{"compound": "SrSn3Se4", "space_group": "R-3m", "method": "optB86b-vdW", "formation energy per atom [eV per atom]": -0.9}
{"compound": "CaNi7O12", "space_group": "Im-3", "method": "Meep, on r²SCAN", "image contrast of the mask's dense lines [%]": 96.4, "best focus (BF) difference between two pitches on the photomask [nm]": 11.5}
{"compound": "ordered CdTe0.8S0.2", "space_group": "I-4", "system": "temperature: 300", "method": "r²SCAN", "highest principal lattice thermal conductivity (LTC) at room temperature from an r2SCAN phonon BTE calculation [W m⁻¹ K⁻¹]": 4.29, "lattice contribution to the thermal conductivity at room temperature (directional average, single isotope per element, r2SCAN + BTE) [W m⁻¹ K⁻¹]": 4.14, "four-phonon scattering fraction for heat-carrying modes at room temperature from the Boltzmann transport equation with r2SCAN [%]": 22.6, "Λ50 at room temperature (phonon BTE, r2SCAN) [nm]": 209.2, "κph,a (300 K, r2SCAN BTE) [W m⁻¹ K⁻¹]": 4.29, "phonon thermal conductivity along b at room temperature from r²SCAN Boltzmann transport calculations [W m⁻¹ K⁻¹]": 4.29}
{"compound": "Hf2ZnSb3 (113) surface", "space_group": "P-4m2", "method": "r²SCAN", "E_surf [J/m2]": 1.0}
{"compound": "Cu2SiTe3 (13-3) surface", "space_group": "Cc", "method": "r²SCAN", "remark": "may be polar", "E_surf [J/m2]": 0.4}
{"compound": "BeCdSi2Sb4", "space_group": "I-4", "method": "r²SCAN", "shear modulus [GPa]": 34, "Young's modulus (Y) [GPa]": 84}
{"compound": "MnC6H2O4N2·2H2O", "space_group": "P-1", "method": "r²SCAN", "cell volume per atom [Å^3/atom]": 10, "observed": "volume 10.04 Å³/atom (293 K, diffraction)"}
{"compound": "Fe8Ga2Ge (51-1) surface", "space_group": "C2/m", "method": "r²SCAN", "electron work function [eV]": 4.6}
{"compound": "Mg3Nb6O11", "space_group": "P-3m1", "method": "HSE", "calculated minimum direct band gap [eV]": 1.71, "calculated band-gap energy (incl. SOC) [eV]": 1.18, "crystallographic density Dx [g/cm3]": 5.72, "energy relative to competing phases [meV/atom]": -24}
{"compound": "β-Ag2MoO4", "method": "HSE", "calculated bandgap [eV]": 3.6, "observed": "optical gap 3.38 eV (the highest of five samples, the lowest being 3.30 eV, at an unstated temperature, by diffuse reflectance, on a powder)"}
{"compound": "CoTa2O6", "space_group": "P42/mnm", "method": "r²SCAN", "shear modulus [GPa]": 90, "Young's modulus (Y) [GPa]": 236}
{"compound": "GaTi3N2", "space_group": "P63/mmc", "method": "GGA-PBEsol", "bulk resistivity at room temperature [μΩ cm]": 59}
{"compound": "HoMnAl", "space_group": "Imma", "method": "r²SCAN", "bandwidth of hyperbolic dispersion [eV]": 0.00, "CIELAB chroma": 6, "L* value": 77.5, "a*": 3, "b* (yellowness/blueness)": 5, "lowest plasma energy ħω_p over all polarisations [eV]": 3.53}
{"compound": "BaGa2Sb2O7", "space_group": "C2", "method": "HSE", "calculated bandgap [eV]": 4.2}
{"compound": "ordered Ga0.5Al0.5N", "space_group": "P3m1", "system": "temperature: 300, carriers: electrons, doping: 19", "method": "r²SCAN", "AMSET input longitudinal modulus [GPa]": 368}
{"compound": "CaBi2Se4", "space_group": "R-3m", "method": "AMSET without the carriers' screening of phonons (r²SCAN's bands fitted to HSE06's, with spin-orbit coupling)", "fraction of electron scattering due to polar phonons in the pure crystal at 900 K [%]": 96, "AMSET peak σS² along the most favourable axis divided by σS² along the least favourable axis at equal n-type doping and 900 K": 34.8, "n-type PF_max at 900 K (AMSET, best axis) [μW/(cm K²)]": 3.8, "electrical conductivity σ calculated with AMSET for 10¹⁹ cm⁻³ electron doping at 900 K [S/cm]": 28, "AMSET-calculated mobility at 900 K for an electron concentration of 10¹⁹ cm⁻³ [cm²/Vs]": 17}
{"compound": "NbSe2Cl2", "space_group": "P-1", "method": "perturbation theory (r²SCAN)", "high-frequency dielectric constant used as input to AMSET": 5.7}
{"compound": "Nb6Co16Si7 G phase", "method": "r²SCAN, with independent particles", "imaginary part of the film's refractive index at 365 nm": 2.96, "film refractive index at 365 nm": 2.44}
{"compound": "PbHo3Te2", "space_group": "Immm", "method": "r²SCAN+rVV10", "shear modulus [GPa]": 39, "Young's modulus (Y) [GPa]": 98}
{"compound": "Cd2PI", "space_group": "I-42d", "method": "strained cells' levels (r²SCAN, without spin-orbit coupling)", "electron deformation potential [eV]": 3.8}
{"compound": "WTeSe", "space_group": "P-3m1", "method": "r²SCAN+rVV10", "highest principal lattice thermal conductivity (LTC) at room temperature from an r2SCAN phonon BTE calculation [W m⁻¹ K⁻¹]": 32.11}
{"compound": "HfGe2", "space_group": "Cmcm", "system": "wavelength: 633, thickness: 10", "method": "r²SCAN, from the optical spectrum", "Drude plasma frequency [eV]": 3.88}
{"compound": "Mn6FeRh", "space_group": "P4/mmm", "method": "r²SCAN+DMFT at 600 K with a fixed double counting, paramagnetic, with an assumed rate for phonons", "DMFT resistivity at 600 K [μΩ cm]": 116, "Seebeck coefficient S of the paramagnetic phase at T = 600 K from DMFT [μV K⁻¹]": 0.0}
{"compound": "double perovskite Ca2ScNbO6", "method": "HSE", "net magnetization [μB/atom]": 0.0}